DFT results

compound	space group	case	method	remark	result	experiment
CsKPdC2	P3m1	-	MS2	-	heat of formation 0.1 eV/atom	-
Ga2NAs	R3m, no. 160	-	WC	-	density of states N(E) averaged over approximately E_F ± 0.2 eV 0.142 states/eV per atom	-
GeMo2SiSb2	P-4m2	-	optB86b-vdW	-	heat of formation 0.0 eV/atom	-
Li3TaTe4	P-43m, no. 215	-	GGA-PBEsol	without LO-TO splitting	top zone-centre optical mode 365 cm⁻¹	-
HfSeTe	P3m1	at 3 GPa	DFT-LDA	-	calculated E_g 0.0 eV	-
MnP-type platinum monogermanide	-	+3% (001) biaxial strain	GGA-PBEsol	-	atomic volume 17 Å³/atom	unstrained PtGe (Pnma): volume = 16.08 Å³/atom (diffraction)
Mg4ZnS3Se2	R3m, no. 160	-1% (0001) biaxial strain	PET-OMat-S (machine-learned potential)	-	strain energy per atom 1.528 meV/atom; mean in-plane stress σ_∥ (positive = tensile) -1.028 GPa	-
ZrSn2Se6	P-3m1, no. 164	-	rVV10	without LO-TO splitting	top zone-centre optical mode 237 cm⁻¹	-
calcium disilicide	P6/mmm, no. 191	at the lattice parameters of BaSi2	SevenNet-0 (machine-learned potential)	without LO-TO splitting	top zone-centre optical mode 308 cm⁻¹	unstrained CaSi2 (layered Zintl phase, R-3m): highest zone-centre phonon = 415 cm⁻¹ (powder, Raman spectroscopy)
YSc2InN4	Pmm2, no. 25	-2% (010) biaxial strain	SCAN0	-	calculated smallest valence-to-conduction band gap at the same k-point 2.870 eV	-
YCuNiGe2	I-4m2, no. 119	-	r2SCAN+rVV10	-	density of states N(E) averaged over approximately E_F ± 0.2 eV 0.372 states/eV per atom	-
Cu2TiS3	C2/m, no. 12	-	PET-OMAD-S (machine-learned potential)	-	bulk modulus K 64 GPa	-